When GaP (pressure: 4 GPa) is calculated with mBJ, the theoretical smallest direct gap is 3.101 eV. Measurements on GaP (zincblende, F-43m) at ambient pressure find a smallest direct gap of 2.8 eV (0 K).

When NaYAsBr (R3m) is calculated with DFT (r2SCAN), the theoretical smallest direct gap is 2.576 eV.

When CdAlInTe4 (I-4) is calculated with HSE06@PBE, the theoretical smallest direct gap is 1.888 eV.

We ran RPBE on Pb5S3Se2 (R-3m) (+3% biaxial strain in the (0001) plane) and found that its theoretical smallest direct gap is 0.670 eV.

When Ba<sub>2</sub>LaNbO<sub>6</sub> (Fm-3m, No. 225) is calculated with GW (G₀W₀@PBE), the theoretical smallest direct gap is 4.369 eV.

When open-framework Si (Si24) (pressure: 2 GPa) is calculated with HSE06@PBE, the theoretical smallest direct gap is 1.092 eV. Measurements on Si (Cmcm) at ambient pressure find a smallest direct gap of 1.51 eV (single crystal, optical absorption).

When Ga<sub>2</sub>AlPAs<sub>2</sub> (I-4m2, No. 119) (+1.5% axial strain along [100] at fixed cross-section) is calculated with PBE0@PBE, the theoretical smallest direct gap is 2.601 eV.

We ran HSE06@PBE on ordered Ba<sub>0.5</sub>Sr<sub>0.5</sub>ZrO<sub>3</sub> (Amm2, No. 38) and found that its theoretical smallest direct gap is 5.457 eV.

When Li<sub>2</sub>SiO<sub>3</sub> (Cmc2<sub>1</sub>, No. 36) ((001) plane strained biaxially by -2.4%) is calculated with PBE0@PBE, the theoretical smallest direct gap is 8.422 eV.

We ran hybrid DFT (HSE06) on Sc2GaAlO6 (P-6m2) and found that its theoretical smallest direct gap is 5.383 eV.

We ran HSE06@PBE on BaSr<sub>2</sub>Sn<sub>3</sub>O<sub>9</sub> (P4/mmm, No. 123) and found that its theoretical smallest direct gap is 3.641 eV.

We ran hybrid DFT (HSE06) on orthorhombic GeS (Pnma, No. 62) and found that its theoretical smallest direct gap is 1.825 eV. Experimentally, it has a smallest direct gap of 1.7 eV (single crystal, 20 K, photoreflectance).

We ran MS2 on half-Heusler NbFeSb and found that its theoretical smallest direct gap is 1.415 eV.

When ordered Hf<sub>0.5</sub>Zr<sub>0.5</sub>O<sub>2</sub> (Pmmn, No. 59) is calculated with hybrid DFT (HSE06), the theoretical smallest direct gap is 5.826 eV.

When PbAl<sub>2</sub>ZrO<sub>6</sub> (Imm2, No. 44) ((010) plane strained biaxially by -1.5%) is calculated with DFT-PBEsol, the theoretical smallest direct gap is 3.201 eV.

We ran DFT (LDA) on an isolated sheet of HfZr<sub>2</sub>S<sub>6</sub> (uniaxial strain of +1.5% in the sheet plane, transverse to the shortest primitive vector) and found that its theoretical smallest direct gap is 1.104 eV.

When BaMg2P2 (P-3m1) is calculated with GW (G₀W₀@PBEsol), the theoretical smallest direct gap is 2.516 eV.

We ran LDA (VWN) on CdMg<sub>2</sub>Se<sub>3</sub> (P-3m1, No. 164) and found that its theoretical smallest direct gap is 1.338 eV.

When ordered In<sub>0.5</sub>Al<sub>0.5</sub>P<sub>0.5</sub>Sb<sub>0.5</sub> (Pmm2, No. 25) (+1.5% [010]/[100] shear strain) is calculated with GW (G₀W₀@PBE), the theoretical smallest direct gap is 0.578 eV.

When Hf2ZrSiO8 (Cm) (at 2.5 GPa) is calculated with HSE06@PBE, the theoretical smallest direct gap is 5.572 eV.

We ran HSE06@PBE on MgAl<sub>2</sub>O<sub>4</sub> (R3m, No. 160) ((0001) plane strained biaxially by -1.5%) and found that its theoretical smallest direct gap is 6.315 eV.

When Pb2OF2 (Cmmm) is calculated with DFT (r2SCAN), the theoretical smallest direct gap is 2.123 eV.

When AlP (F-43m) (on the lattice of AlAs) is calculated with DFT (LDA), the theoretical smallest direct gap is 2.283 eV. Experiment gives unstrained AlP (zincblende, F-43m) a smallest direct gap of 3.62 eV (300 K, excitonic gap, photoluminescence).

We ran hybrid DFT (HSE06) on ordered Cu<sub>2</sub>Cd<sub>0.5</sub>Zn<sub>0.5</sub>SnS<sub>4</sub> (P-42m, No. 111) ((001) plane strained biaxially by +0.5%) and found that its theoretical smallest direct gap is 1.103 eV.

We ran PBE0@PBE on ordered Mg<sub>0.5</sub>Cd<sub>0.5</sub>Al<sub>0.5</sub>Ga<sub>1.5</sub>O<sub>4</sub> (R3m, No. 160) and found that its theoretical smallest direct gap is 4.904 eV.

When Mo4S3Se4Te (Pm) (+1% uniaxial strain along [010]) is calculated with AM05, the theoretical smallest direct gap is 1.109 eV.

When an isolated sheet of Pt<sub>3</sub>SeS<sub>5</sub> (ε<sub>biax</sub> = +0.75% in plane) is calculated with HSE06@PBE, the theoretical smallest direct gap is 2.646 eV.

We ran r2SCAN+rVV10 on CdSn3O4 (P4mm) and found that its theoretical smallest direct gap is 1.392 eV.

When Sb<sub>2</sub>Ge<sub>2</sub>Se<sub>2</sub>S<sub>3</sub> (P3m1, No. 156) is calculated with hybrid DFT (HSE06), the theoretical smallest direct gap is 0.545 eV.

When W<sub>2</sub>MoO<sub>9</sub> (P-3m1, No. 164) ((0001) plane strained biaxially by +3.6%) is calculated with HSE06@PBE, the theoretical smallest direct gap is 2.021 eV.

We ran PBE0 on Hf<sub>3</sub>GeO<sub>8</sub> (P-43m, No. 215) and found that its theoretical smallest direct gap is 6.902 eV.

When monoclinic ZrO2 (P21/c) is calculated with PBE0@PBE, the theoretical smallest direct gap is 6.373 eV. When ZrO2 (P21/c) is measured, the smallest direct gap is 5.3 eV (monoclinic, electron energy loss spectroscopy).